First-principles data

Compound, Symmetry, System, Theory, Remark, Result, expt.
Sn₃ZnO₄, R3m, at a pressure of 2 GPa, rev-vdW-DF2, -, lattice constant a 3.702 Å; lattice constant c 33.20 Å; density 6.136 g/cm³; mean distance to the nearest neighbour 2.144 Å; shortest distance from Zn to its first shell of neighbours 2.013 Å; longest distance from Zn to its first shell of neighbours 2.159 Å, -
Mn₂Re₂O₇, I4₁/amd, -, PBE+U, -, net moment 0.00 μB/atom, -
BaMgBiCl, P4/nmm, -, SCAN, -, density of states within about 0.2 eV of the Fermi level 0.250 states/eV per atom, -
Ga₂AlAs₃, Imm2, +2% [010] uniaxial strain, GGA-PBEsol, -, lattice constant a 4.026 Å; lattice constant b 12.31 Å; lattice constant c 5.627 Å; density 4.660 g/cm³; mean distance to the nearest neighbour 2.464 Å; shortest distance from As to its first shell of neighbours 2.459 Å, -
A15 V₃Ga, Pm3̄n, NSP calculation, GGA-PBEsol, -, volume 13.2 Å³/atom, -
Y₂TaNbO₈, P2, -3% [010] uniaxial strain, GGA-PBE, -, mean electron mass 3.84 m_e, -
WS₂, P6₃/mmc, -2.4% (0001) biaxial strain, PBE+D3(BJ), -, lowest optical phonon at the zone centre (negative if imaginary) 30.72 cm⁻¹; mean electronic relative permittivity 11.53; long-wavelength refractive index (mean over directions) 3.396; birefringence (extraordinary less ordinary index) -1.067, "WS2 (P63/mmc): size of the birefringence = 1.31 (roughly, optically negative, for light of 1,550 nm, by spectroscopic ellipsometry, on exfoliated multilayer flakes); unstrained WS2 (3R, R3m): electronic permittivity = 6.8 (along c, from reflectance at 0.83 um, at liquid-nitrogen temperature); unstrained WS2 (layered, uniaxial, P63/mmc): refractive index = 2.44 (at 1550 nm, along c, spectroscopic ellipsometry)"
AgInTe₂, P4̄m2, -, PBE+D3(BJ), -, volume 33.4 Å³/atom, AgInTe2 (I-42d): volume = 33.02 Å³/atom (diffraction)
YAl₃N₄, Cmmm, -1.5% (001) biaxial strain, GGA-PBE, -, volume 9.9 Å³/atom, -
Ge₂SbGaTe₅, P3m1, "20% unlike-species pairs, P3m1 ordering", rVV10, -, density of states within about 0.4 eV of the Fermi level 0.397 states/eV per atom, -
ZrW₅N₆, P3̄1m, -, r²SCAN, -, volume 10.4 Å³/atom, -
wurtzite SnC, -, -, revTPSS, -, calculated smallest direct gap 0.731 eV, -
δ-WN, P-6m2, -, GGA-PBEsol, -, density 16.33 g/cm³; mean distance to the nearest neighbour 2.182 Å; lattice constant a 2.841 Å; lattice constant c 2.877 Å; shortest distance from W to another atom 2.182 Å, "density = 15940 kg/m³ (hexagonal), a = 2.893, c = 2.826 Å (delta, hexagonal)"
Ba₂NF, P3̄m1, -, r²SCAN, -, mean electron mass 0.64 m_e, -
Cs₂AuInI₆, P4/mmm, -, r²SCAN, -, lattice constant a 5.910 Å; lattice constant c 12.01 Å; density 5.298 g/cm³; mean distance to the nearest neighbour 3.165 Å, -
Mn2CoNi, Pmmm, -, PET-OMat-S (machine-learned potential), not the ground state, energy of formation 0.01 eV/atom, -